DFT results

With r²SCAN shifted to the HSE06 gap, we obtain for Ba4MgTa10O30 [Imm2] a refractive index for 589 nm light polarised parallel to the a-axis of 2.19, a refractive index n_b at 589 nm of 2.13 and a refractive index n_c at 589 nm of 2.15.

Calculations on the calcium copper germanide CaCuGe [No. 187] with r²SCAN yield a position of the reflectivity dip of 560 nm and a reflectance at the dip of 39 %.

With r²SCAN+rVV10, we obtain for Tl2ZnGeCl6 [No. 148] an energy above hull (E_hull) of 45 meV/atom, an E_coh of 3.02 eV per atom, a theoretical density of 5.02 g/cc and a heat of formation with spin-orbit effects included of -1.146 eV per atom.

Calculations on the Pd-Cu-Ag compound Pd3Cu3Ag [No. 176] with r²SCAN yield a NN Pd–Cu separation of 2.58 angstrom and a NN Cu–Ag separation of 2.69 angstrom.

Calculations on the Sr-Ca-Pt compound Sr2CaPt2 [No. 127] with r²SCAN yield a 4d-projected local density of states at the Fermi level per eV per strontium atom of 0.19, a 3d-projected local density of states at the Fermi level per eV per calcium atom of 0.15 and a 5d-projected local density of states at the Fermi level per eV per platinum atom of 0.064.

With r²SCAN, we obtain for the sodium silver osmium oxide Na2Ag3OsO6 [No. 12] an effective mass of electrons of 1.00 m_0.

Calculations on (VO)3(AsO4)2·2H2O [No. 2] with r²SCAN+U yield a K_0 of 79 GPa.

With r²SCAN, we obtain for the Sc-Mn-Cu-Ga compound ScMnCu4Ga2 [No. 123] a free-carrier plasma frequency of 4.84 eV, an rms Fermi velocity ⟨v_F²⟩^(1/2) of 6.61 ×10⁵ m/s, a ρ_0 × λ of 14.6 ×10⁻¹⁶ Ω m², a minimum unscreened plasma frequency of 4.40 eV, a largest principal plasma frequency of 5.04 eV and a resistivity × MFP along the best axis of 13.6 ×10⁻¹⁶ Ω m².

With r²SCAN, we obtain for Ag2ZnZr2F14 [C2/m] an atomic volume of 14.4 Å3/atom.

With r²SCAN+rVV10, we obtain for the francium sodium iodide Fr5NaI6 [No. 12] a ΔE_f of -1.62 eV per atom.

With r²SCAN shifted to the HSE06 gap, we obtain for the silver chromium hafnium sulfide AgCrHfS4 [No. 3] a long-wavelength limit of the optical refractive index n_∞ of 2.85, an ε_∞ of 8.13, a real refractive index (589 nm) of 3.35, a long-wavelength birefringence of 0.220, an optical birefringence at 589 nm of 0.464 and a direct absorption onset at α = 1 μm⁻¹ of 2.19 eV.

With r²SCAN, we obtain for C14 FeBe2 [P63/mmc] a saturation magnetization of 0.96 T and a P(E_F) of 2 %. In experiments on it, the saturation moment per atom is 0.6467 μB (5 K, magnetization).

Calculations on the Gd-Cu-Zn compound GdCuZn2 [No. 63] with r²SCAN yield an atomic volume of 17.5 Å3/atom.

Calculations on the Ba-Au-Sn compound Ba2AuSn2 [No. 12] with r²SCAN yield an elastic modulus c44 of 26.5 GPa, an elastic modulus c55 of 21.2 GPa, an elastic modulus c66 of 14.2 GPa, an elastic modulus c15 of -4.9 GPa, an elastic modulus c25 of -0.9 GPa and an elastic modulus c35 of -6.3 GPa.

Calculations on the praseodymium erbium sulfide PrEr3S6 [No. 11] with HSE06 (remark: 4f levels left out) yield a theoretical band gap of 1.78 eV.

With r²SCAN, we obtain for the Y-Mg-Ag-In compound Y3MgAg3In2 [No. 38] a resistivity × MFP, worst axis of 29.3 ×10⁻¹⁶ Ω m².

Calculations on CdI2-type anhydrous magnesium chloride with r²SCAN+rVV10 shifted to the HSE06 gap yield a long-wavelength limit of the optical refractive index n_∞ of 1.71, an ε_∞ of 2.93, a real refractive index (589 nm) of 1.73, a long-wavelength birefringence of 0.024, an optical birefringence at 589 nm of 0.025 and an Abbe no. of 53. As measured, MgCl2 (chloromagnesite) has a refractive index of 1.675 (at 589 nm, anisotropic crystal).

With r²SCAN+rVV10, we obtain for Rb5O2Br [No. 63] a ΔE_f of -1.29 eV per atom.

With r²SCAN+U shifted to the HSE06 gap, we obtain for MoP2O7 [No. 14] a theoretical E_onset − E_g of 0.03 eV, a direct absorption onset at α = 10 μm⁻¹ of 2.29 eV, a 589 nm absorption coefficient due to k-conserving transitions of 2.2 per μm and a photovoltaic efficiency limit of a 0.5 μm film from direct optical transitions of 15.7 %.

Calculations on the Nb-Co-Ga compound NbCo4Ga [No. 216] with r²SCAN yield a nearest-neighbour Co–Co distance of 2.36 angstrom, a NN Co–Ga separation of 2.77 angstrom and a NN Nb–Co separation of 2.77 angstrom.

Calculations on the Mg-Rh-Al compound MgRh2Al [No. 123] with r²SCAN yield a NN Mg–Rh separation of 2.62 angstrom and a NN Rh–Al separation of 2.62 angstrom.

Calculations on the Ba-Zr-Ir compound BaZrIr [No. 129] with r²SCAN yield a L* (CIELAB colour) of 69, a color coordinate a* of -6, a b* of -3 and a chroma C* of 7.

Calculations on the potassium thallium plutonium selenide KTl3Pu2Se6 [No. 12] with r²SCAN+rVV10 yield an atomic volume of 30.1 Å3/atom.

With r²SCAN+U, we obtain for Co2(PO4)Cl [C2/c] a NN P–O separation of 1.50 angstrom, a NN Co–O separation of 1.94 angstrom and a NN Co–Cl separation of 2.44 angstrom.

With r²SCAN, we obtain for the cesium uranium neptunium oxide CsUNpO6 [No. 74] a hole mass parallel to the c-axis of 13 m_0, a m_h* along b of 16 m_0 and an a-axis hole mass m_h,a of 19 m_0.

With r²SCAN shifted to the HSE06 gap, we obtain for Na2MnGeS4 [No. 82] a direct absorption onset at α = 1 μm⁻¹ of 3.35 eV, a theoretical E_onset − E_g of 0.10 eV, a direct absorption onset at α = 10 μm⁻¹ of 3.92 eV, a 589 nm absorption coefficient due to k-conserving transitions of 0.00 per μm and a photovoltaic efficiency limit of a 0.5 μm film from direct optical transitions of 2.0 %.

With r²SCAN, we obtain for the Ta-Nb-Rh compound TaNb4Rh5 [No. 123] a resistivity × MFP, worst axis of 7.79 ×10⁻¹⁶ Ω m².

With r²SCAN, we obtain for the Ba-Mg-Ag-Sn compound Ba2Mg4AgSn3 [No. 115] a bandgap calculated with spin–orbit coupling (SOC) of 0.00 eV.

With r²SCAN+rVV10, we obtain for the calcium yttrium antimonide CaYSb [No. 139] an elastic shear modulus of 37.7 GPa, an elastic modulus of 91.4 GPa, a Poisson's ratio ν of 0.21, a theoretical density of 4.85 g/cc, a bulk modulus under hydrostatic loading of 52.1 GPa and an elastic anisotropy (universal index) of 0.40.

With r²SCAN, we obtain for the Sc-Ta-Ni-Al compound ScTaNi4Al2 [No. 123] a Ta quadrupolar coupling magnitude of 78.0 MHz, a frequency of the uppermost Ta NQR line of 16.7 MHz, a main component V_zz of the EFG tensor at Ni of -0.26 ×10²¹ V/m², a η of the EFG at Ni of 0.63, a Ni quadrupolar coupling magnitude of 1.01 MHz and a frequency of the uppermost Ni NQR line of 0.537 MHz.

With r²SCAN with spin–orbit coupling, we obtain for the lead zinc indium oxide PbZnIn2O6 [No. 146] a VB spin splitting of 0.00 meV and a spin-splitting energy ΔE (CB) of 0.00 meV.

With r²SCAN, we obtain for the Mg-Pt compound Mg4Pt3 [No. 166] a NN Mg–Pt separation of 2.65 angstrom.